Computed values

| compound | space group | theory | remark | result | lab value |
|---|---|---|---|---|---|
| L10 NbIr | - | HSEsol | - | lattice constant a 2.828 Å; lattice constant c 3.837 Å | a = 2.85, c = 3.861 Å (diffraction) |
| columbite cobalt niobate | - | HSEsol | - | lattice constant a 14.020 Å; lattice constant b 5.673 Å; lattice constant c 4.993 Å | a = 14.134, b = 5.702, c = 5.038 Å (orthorhombic columbite, 2.5 K, Pbcn setting, diffraction, on the paper's own axes) |
| FeB-type lanthanum monosilicide | - | DFT-HSE06 | - | lattice constant a 8.366 Å; lattice constant b 4.054 Å; lattice constant c 6.041 Å | a = 8.392, b = 3.999, c = 6.062 Å (X-ray diffraction, on the paper's own axes) |
| cubic GdAl2 | Fd-3m, #227 | AM05 | - | lattice constant a 7.834 Å | a = 7.903 Å (MgCu2 type (C15), X-ray diffraction) |
| AgAuTe4 | P2/c | BEEF-vdW | - | lattice constant a 9.190 Å; lattice constant b 4.690 Å; lattice constant c 10.357 Å; cell angle β 123.72 degrees | b = 4.478 Å (X-ray structure refinement, on the paper's own axes) |
| triclinic iron pyroborate | P-1, #2 | DFT-PBEsol | - | lattice constant a 3.061 Å; lattice constant b 6.479 Å; lattice constant c 8.823 Å; cell angle α 102.71 degrees; cell angle β 88.26 degrees; cell angle γ 94.38 degrees | a = 3.239, b = 6.168, c = 9.387 Å (single crystal, single-crystal X-ray diffraction, on the paper's own axes) |
| monoclinic antimony telluroiodide | C2/m, #12 | BEEF-vdW | - | lattice constant a 14.881 Å; lattice constant b 4.346 Å; lattice constant c 9.876 Å; cell angle β 130.49 degrees | a = 13.698, b = 4.229, c = 9.191 Å (monoclinic, single crystal, single-crystal XRD, on the paper's own axes) |
| barite (barium sulfate) | - | r²SCAN+D3 | - | lattice constant a 8.869 Å; lattice constant b 5.420 Å; lattice constant c 7.141 Å | a = 8.884, b = 5.457, c = 7.157 Å (diffraction, on the paper's own axes) |
| tetragonal ScAu2 | I4/mmm, #139 | revTPSS | - | lattice constant a 3.507 Å; lattice constant c 8.740 Å | a = 3.508, c = 8.725 Å (MoSi2 type) |
| spinel manganese thiochromite | Fd-3m, #227 | HSE06+D3 | D3 may have made this false | lattice constant a 10.020 Å | a = 10.06 Å (spinel) |
| monoclinic Bi2CdS4 | C2/m, #12 | optB88-vdW | - | lattice constant a 13.225 Å; lattice constant b 4.024 Å; lattice constant c 14.712 Å; cell angle β 116.47 degrees | a = 13.12, b = 3.986, c = 14.623 Å (single crystal, 296.2 K, single-crystal X-ray diffraction, on the paper's own axes) |
| hcp Mg | P63/mmc | DFT-r2SCAN | - | lattice constant a 3.161 Å; lattice constant c 5.185 Å | a = 3.209, c = 5.213 Å (hcp, 293 K) |
| chalcopyrite CdSiAs2 | I-42d | vdW-DF-cx | - | lattice constant a 5.897 Å; lattice constant c 10.942 Å | a = 5.884, c = 10.882 Å (chalcopyrite, 298 K) |
| C15 HoRh2 | - | rVV10 | - | lattice constant a 7.579 Å | a = 7.425 Å (diffraction) |
| cubic Ni2NbSn | Fm-3m, #225 | r²SCAN+D3 | - | lattice constant a 6.118 Å | a = 6.157 Å (experimental value quoted from Waki et al.) |
| cubic gadolinium hexaboride | Pm-3m, #221 | DFT-r2SCAN | - | lattice constant a 4.101 Å | a = 4.108 Å (cubic, CsCl type) |